| formula | symmetry | system | functional | remark | result | experiment |
|---|---|---|---|---|---|---|
| intermetallic Pd$_{3}$In$_{7}$ | Im-3m | In-site Hf (7-fold site), 1 in every 28 substituted | r2SCAN+D3(BJ) | - | substitution energy 0.58 eV | - |
| FeGeOS(010) | P2$_{1}$2$_{1}$2$_{1}$ | 7.2 Å slab | GGA-PBEsol | - | surface energy 0.57 J/m2 | - |
| iron(II) oxide (FeO) | Fm-3m | - | r²SCAN | - | density of states within about 0.4 eV of the Fermi level 0.674 states/eV per atom; spin polarisation near the Fermi level -99.77 %; largest spin moment on one atom 3.678 μB | ordered moment = 4.03 μB (for Fe, for the composition Fe₀.₉₉O, at 8 K, by neutron diffraction, on a powder) |
| 1T-tantalum disulfide | P-3m1 | Ta-site Zn, with 5.56% zinc | rVV10 | doubtful: the cells may differ in a second way, such as a distortion that only some of them made, so their differences needn't come from the stated change | density of states within about 0.4 eV of the Fermi level 0.441 states/eV per atom | - |
| CuAlSSe(010) | Cc | 11.5 Å slab | DFT-LDA | - | ionization energy 5.66 eV | - |
| intermetallic SrPd$_{4}$Ag | F-43m | neutral Ag monovacancy, 24-atom simulation cell, with respect to the elemental phases | r²SCAN | - | formation energy 0.72 eV | - |
| EuFe2Si2 | I4/mmm | (101) surface, 3.6 Å film | GGA-PBEsol | - | surface energy 2.18 J/m2 | - |
| Sc$_{2}$Co$_{3}$Si (scandium cobalt silicide) | P6$_{3}$/mmc | Si-site In, 1 in every 6 substituted | MS-B86bl | doubtful: it includes the strain energy of another functional's geometry | substitution energy 2.27 eV | - |